DFT results

formula, space group, functional, cell volume per atom [Å³ per atom], observed
ScBe2B, Cmcm, DFT-r2SCAN, 10.8, -
PtVO₄, "C2/m, No. 12", r2SCAN+U, 12.6, -
MgSiBP₃, "Cc, No. 9", DFT-r2SCAN, 17.3, -
YAl7N8, Cm, DFT-r2SCAN, 11.3, -
Sr21La6O26, R3m, DFT-r2SCAN, 17.6, -
Ba5Hf4S13, I4/mmm, HSEsol, 25.0, -
MgInAlS₄, "I-4, No. 82", DFT-r2SCAN, 23.6, -
Li₈Cu₃HgGe₄, "P-43m, No. 215", r2SCAN+rVV10, 13.6, -
MgAg3, Pmmn, DFT-r2SCAN, 17.4, MgAg3 (Pm-3m): volume 17.34 Å³/atom (diffraction)
Tl6Ti2O6S, C2/m, r2SCAN+rVV10, 21.9, -
GaVO₄ (gallium vanadate), "R-3, No. 148", r2SCAN+rVV10, 12.3, -
Ag₃Be₈Ga₂AlO₁₄, "P-3m1, No. 164", DFT-r2SCAN, 8.8, -